Calculated properties

* AlN, +0.75% strain applied along the [11-20] axis: DFT-PBEsol polycrystalline longitudinal sound velocity 10.51 km s⁻¹, transverse acoustic velocity v_T in polycrystalline form 6.062 km s⁻¹, elastic Debye temperature θ_D 914.6 K [experiment: unstrained AlN (P63mc): longitudinal speed of sound 10.45 km/s (ceramic, sintered, 4-6 um grains, 1-2% voids), transverse speed of sound 6.396 km/s (single crystal, average of measured single-crystal elastic constants), Debye temperature 950 K]
* TiMoN2 [P-6m2]: DFT-PBEsol compression modulus 331 GPa
* B3NP2 [Imm2]: DFT-PBE directionally averaged hole effective mass (harmonic mean) 0.294 m₀
* ordered In₀.₅Al₀.₅P [P-4m2, no. 115], +0.8% strain applied along the [110] axis: GLLB-SC computed band gap E_g 2.66 eV [experiment: In0.5Al0.5P (alloy, F-43m): smallest direct gap 2.61 eV (film, 6e+17 carriers per cm³, p-type cladding layer in laser structure, photoreflectance)]